DFT results

Crystal  Symmetry  System  observed  Functional  Remark  Result
SnWO4  I41md  -  -  r²SCAN  -  density of states within about 0.4 eV of the Fermi level 0.504 states/eV per atom
CoRuHfSc  P4mm  -  -  r²SCAN  -  formation energy -0.61 eV/atom
CdAs$_2$  I4$_1$22  -  -  PET-MAD-S 1.6+D3(BJ) (machine-learned potential)  -  volume 24.9 Å³/atom
PdCo$_4$  Immm  -  -  EAM (force field)  -  elastic Debye temperature 352.3 K
ordered AgInSe0.5S0.5Te  R3m  superlattice period 1 + 1  -  MACE-MPA-0 (machine-learned potential)  -  volume 31.3 Å³/atom
Ga$_2$CuAgSe$_2$Te$_2$  C2  -  -  HSE06  -  mean distance from Ga to its 4 nearest neighbours 2.537 Å
Ag$_2$BaSbAs  I4mm  3 + 3 superlattice  -  r²SCAN  -  density of states within about 0.4 eV of the Fermi level 0.314 states/eV per atom
Co$_4$NbMn  F$\bar{4}$3m  1 + 1 superlattice  -  MACE-MPA-0 (machine-learned potential)  -  volume 12.4 Å³/atom
In2GaAlSb4  #8  -  -  LAK  doubtful: it includes the strain energy of another functional's geometry  formation energy -0.26 eV/atom
A15 AuTa$_3$  -  -  volume = 17.78 Å³/atom (diffraction)  PBEsol  -  volume 17.3 Å³/atom
3R-InAgO$_2$  -  -  -  WC  doubtful: it includes the strain energy of another functional's geometry  formation energy -1.08 eV/atom
Cd$_5$Cu  P4/mmm  -  -  PBEsol  -  calculated band gap 0.00 eV
CrMoP2  P-6m2  2 + 2 superlattice  -  PBEsol  -  density of states within about 0.4 eV of the Fermi level 0.542 states/eV per atom
BaHOCl  P6$_3$mc  -  -  optPBE-vdW  -  volume 22.3 Å³/atom
Rb$_2$Cd$_2$SbBi  P4mm  -  -  PET-OMat-S (machine-learned potential)  -  formation energy -0.35 eV/atom
NbTaTe$_4$  P3m1  4 + 4 superlattice  -  r2SCAN+D3(BJ)  -  density of states within about 0.4 eV of the Fermi level 0.706 states/eV per atom